First-principles data

| Formula | Symmetry | System | Functional | Result | observed |
|---|---|---|---|---|---|
| ScSeS | C2/m, #12 | temperature: 300 K | r²SCAN | median speed of heat-carrying phonons along the highest-κ direction 2.2 km s⁻¹; median lifetime of phonons carrying heat along the best-conducting direction 11 ps | - |
| cubic CdTe | - | - | r2SCAN+rVV10 and r2SCAN | wavenumber of the most intense Raman band 140 1/cm; percentage contribution of the strongest mode to the total integrated Raman intensity 100; absolute Raman efficiency of the dominant peak 200 ×10⁻⁹ per cm per sr; total Raman scattering efficiency 200 ×10⁻⁹ per cm per sr; average electronic dielectric constant 7.49 | electronic permittivity 7.21 |
| Ba5Bi3 | P63/mcm | - | r2SCAN+rVV10 | average vibrational frequency of the barium atoms 69 1/cm; average vibrational frequency of the bismuth atoms 62 1/cm | - |
| MgCr<sub>2</sub>Te<sub>4</sub> | Fd-3m, #227 | temperature: 600 K | r2SCAN+rVV10 | cubic-to-harmonic force ratio in percent at classical thermal displacements 25; % of heat-carrying phonon scattering from 4ph processes 13; percent of lattice heat conduction due to interband phonon tunneling 3 | - |
| A15 Nb<sub>3</sub>Te | - | - | PBEsol+SOC | ħω_ph at 50% of cumulative ρ(77 K) 18 meV | - |
| albite (NaAlSi<sub>3</sub>O<sub>8</sub>) | - | - | r²SCAN | ε(0) 6 | static permittivity 5.5 (albite, ceramic, microwave frequency) |
| Sr<sub>7</sub>Hf(BO<sub>3</sub>)<sub>6</sub> | R-3, #148 | - | r²SCAN | phonon contribution to the Helmholtz free energy (T = 50 K) 85 meV atom⁻¹; phonon contribution to the Helmholtz free energy (T = 100 K) 83 meV atom⁻¹; phonon contribution to the Helmholtz free energy (T = 200 K) 73 meV atom⁻¹; phonon contribution to the Helmholtz free energy (T = 298 K) 55 meV atom⁻¹; phonon contribution to the Helmholtz free energy (T = 600 K) -32 meV atom⁻¹; phonon contribution to the Helmholtz free energy (T = 1000 K) -199 meV atom⁻¹ | - |
| BaTi2O5 | Pnma | O 1s core level, reference: IrO2, in space group 136 | r²SCAN | core-level-to-VBM binding energy difference 527.64 eV; ΔBE -2.36 eV; initial-state CLS -3.66 eV; final-state part of the XPS binding energy shift 1.30 eV | - |